| crystal | space group | system | method | result | experiment |
|---|---|---|---|---|---|
| NbNiAl2 | I-4m2 | - | PBE | unit cell dimension a 3.803 Å; c 8.203 Å; mass per unit volume 5.754 g/cc; average nearest-neighbor distance 2.689 Å | - |
| NaNbSe2 | P63/mmc | - | PBEsol | unit cell dimension a 3.517 Å; c 14.88 Å; mass per unit volume 5.705 g/cc; average nearest-neighbor distance 2.683 Å; d_min(Nb–first shell) 2.606 Å; maximum distance from Nb to its first-shell neighbors 2.606 Å | a = 3.476, c = 15.366 Å (diffraction) |
| HfSiO4 | I41md | at 15 GPa | r²SCAN | unit cell dimension a 6.238 Å; c 5.903 Å; mass per unit volume 7.824 g/cc; average nearest-neighbor distance 1.779 Å | HfSiO4 (zircon type (hafnon), I41/amd) at ambient pressure: density 6.97 g/cm³ (synthetic) |
| Mn11IrRh3 | Fm-3m | - | PBE | unit cell dimension a 12.06 Å | - |
| Ni3PtSi4 | Amm2 | - | PBEsol | unit cell dimension a 3.342 Å; cell parameter along the b axis 6.079 Å; c 9.523 Å; mass per unit volume 8.302 g/cc; average nearest-neighbor distance 2.341 Å | - |
| Li8SiO6 | P63cm | - | LDA | unit cell dimension a 5.303 Å; c 10.41 Å; mass per unit volume 2.352 g/cc; average nearest-neighbor distance 1.810 Å | a = 5.424, c = 10.626 Å (diffraction) |
| Ge2NbSi2Ti3 | Pmmm | at 16 GPa | r²SCAN | unit cell dimension a 3.537 Å; cell parameter along the b axis 4.280 Å; c 7.436 Å; mass per unit volume 6.460 g/cc; average nearest-neighbor distance 2.555 Å | - |
| Mn2O8V3 | P63mc | - | PBE+U | unit cell dimension a 5.974 Å; c 9.825 Å | - |
| zirconium(IV) sulfide | P-3m1 | - | PBE+D3(BJ) | unit cell dimension a 3.633 Å; c 5.717 Å; mass per unit volume 3.947 g/cc; average nearest-neighbor distance 2.557 Å | a = 3.661, c = 5.815 Å, density 3.87 g/cm³ (C6 (CdI2 type), 298 K) |
| beta-trisilicon tetranitride | - | - | PBEsol | unit cell dimension a 7.648 Å; c 2.919 Å; mass per unit volume 3.151 g/cc; average nearest-neighbor distance 1.741 Å; d_min(N–first shell) 1.738 Å; maximum distance from N to its first-shell neighbors 1.746 Å | a = 7.607, c = 2.909 Å (β, hexagonal), density 3.193 g/cm³ (β, powder, X-ray density, X-ray diffraction) |
| ClLuO4Y2 | P4/mmm | - | PBE | unit cell dimension a 3.870 Å; c 8.920 Å; mass per unit volume 5.621 g/cc; average nearest-neighbor distance 2.344 Å; d_min(O–first shell) 2.149 Å; maximum distance from O to its first-shell neighbors 2.354 Å | - |
| MoS4Zr | - | free-standing 2D crystal | PBEsol | unit cell dimension a 3.301 Å; cell parameter along the b axis 5.842 Å; average nearest-neighbor distance 2.437 Å; separation of the outermost nuclei along the surface normal 3.183 Å | - |